Computed values

Task: estimate the HISS result for tetragonal ordered GaAs0.75Sb0.25 (I-42m).
Answer: calculated largest energy gap near the Fermi level 1.336 eV and calculated electronic gap between occupied and empty levels 1.336 eV
Experimentally, GaAs0.75Sb0.25 (alloy, F-43m) has a band gap of 1.08 eV (film, 300 K, photoemission).

Task: estimate the HSE06 result for a neutral H vacancy (site 2 of 4) in H4MnPO5F (P-1) (24-atom cell) (remark: doubtful).
Answer: calculated largest energy gap near the Fermi level 2.485 eV

Task: estimate the ωB97X result for a neutral vacancy on the Se sublattice in tetragonal AlLiSe2 (I-42d) (32-atom simulation cell).
Answer: calculated largest energy gap near the Fermi level 7.812 eV and calculated electronic gap between occupied and empty levels 7.812 eV
As measured, undoped AlLiSe2 (Pna21) has a band gap of 3.6 eV (powder, optical band gap).

Task: estimate the r2SCANh result for a neutral I-on-Ge antisite in Cs2GeI4 (I4/mmm) (35-atom cell).
Answer: calculated largest energy gap near the Fermi level 1.800 eV and maximum atom-resolved spin moment 0.893 Bohr magnetons

Task: estimate the HSE06 result for substitutional Sb on the Te site in monoclinic ZnCu2SiS2Te2 (C2) (1 of 8 replaced).
Answer: calculated largest energy gap near the Fermi level 1.226 eV and calculated electronic gap between occupied and empty levels 0.000 eV

Q: What does HSE06 give for a neutral In vacancy (site 1 of 5) in In5Al3As4Sb4 (R3m) (64-atom cell)?
A: The calculated largest energy gap near the Fermi level is 0.221 eV and the calculated electronic gap between occupied and empty levels is 0.000 eV.

Task: estimate the PBE0 result for substitutional Tl on the In site in monoclinic AlIn2F5 (C2/c) (1 of 8 replaced) (remark: doubtful: the cells may differ in a second way, such as a distortion that only some of them made, so their differences needn't come from the stated change).
Answer: calculated largest energy gap near the Fermi level 3.596 eV and calculated electronic gap between occupied and empty levels 3.596 eV

Q: What does LDA give for a neutral vacancy on the Sc sublattice (4-fold site) in cubic CuSc5S8 (F-43m) (28-atom simulation cell)?
A: The calculated largest energy gap near the Fermi level is 1.114 eV and the calculated electronic gap between occupied and empty levels is 0.000 eV.

Task: estimate the LDA result for a neutral vacancy on the Na sublattice (site 2 of 2) in rhombohedral BiNa2KBr6 (R3) (30-atom simulation cell).
Answer: calculated largest energy gap near the Fermi level 3.360 eV and calculated electronic gap between occupied and empty levels 0.000 eV

Q: What does HSE06+D3(BJ) give for substitutional Cl on the Se site (6-fold site) in rhombohedral Sb2Se2Te (R3m) (1 of 14 replaced)?
A: The calculated largest energy gap near the Fermi level is 0.583 eV and the calculated electronic gap between occupied and empty levels is 0.000 eV.

Task: estimate the r2SCAN result for substitutional As on the S site in tetragonal ordered BeS0.5Se0.5 (I-42d) (1 of 8 replaced).
Answer: calculated largest energy gap near the Fermi level 2.291 eV and calculated electronic gap between occupied and empty levels 0.000 eV

Q: What does OFR2 give for a neutral vacancy on the Sc sublattice (site 4 of 4) in monoclinic InSc4YN6 (Pm) (24-atom simulation cell) (remark: doubtful: the moment doesn't fit the electron count, so bands are partly filled on this k-mesh)?
A: The calculated largest energy gap near the Fermi level is 1.057 eV and the calculated electronic gap between occupied and empty levels is 0.000 eV.